Computed values

- RbIF (#69): HSE06 volume 31.2 Å³/atom
- Au5In (#155): r2SCAN volume 18.1 Å³/atom
- In6Al2PtO8 (#225): r2SCAN volume 14.5 Å³/atom
- Nb2Ni (#140): SevenNet-0 (machine-learned potential) volume 15.9 Å³/atom
- NbP2 (#2): PBEsol volume 15.6 Å³/atom
- Sr2ZrS2Te2 (#139): PET-OMat-S+D3(BJ) (machine-learned potential) volume 28.8 Å³/atom
- ScPt2Si (#63): MS1 volume 15.7 Å³/atom
- Sb3AsAg4Se8 (R-3m): r2SCAN volume 23.3 Å³/atom
- W2Mo4NbCrC8 (Cm): MACE-MPA-0 (machine-learned potential) volume 10.3 Å³/atom
- Co2PdNi2 (#139): PBEsol volume 11.3 Å³/atom
- SrLa2Cu6 (#191): r2SCAN volume 21.1 Å³/atom
- ordered Hg0.4Mg0.6S0.2Te0.6Se0.2 (#6): r2SCAN volume 30.8 Å³/atom
- ordered MgS0.5Te0.5 (#156): r²SCAN-L volume 27.4 Å³/atom
- NbW4Mo5 (#123): r2SCAN volume 15.9 Å³/atom
- Hf3Ir5 (Pbam): r2SCAN volume 16.4 Å³/atom
- Ag2AuIn (#225): PBEsol volume 17.8 Å³/atom
- Mg4Ag5AuInHg (#10): r2SCAN volume 18.4 Å³/atom
- ordered Mg0.25Cd0.75Se0.25Te0.75 (#156): r2SCAN volume 33.3 Å³/atom
- Ti2Fe (I4/mmm): EAM (force field) (remark: doubtful: it relaxed to a cell whose proportions differ from the given one's by over 8%) volume 15.1 Å³/atom
- Hf4Ru (#2): r2SCAN volume 19.9 Å³/atom
- Ti4Fe5Ga (#123): r2SCAN volume 12.4 Å³/atom
- Ni3Sn (P63/mmc): PET-OMat-S (machine-learned potential) volume 12.9 Å³/atom; vs measured: volume = 12.89 Å³/atom (diffraction)
- La2Co2Pb3GeSi2 (C2): HSE06 volume 21.4 Å³/atom
- ordered Cs0.25Rb0.75F2 (#71): HISS+SOC volume 19.6 Å³/atom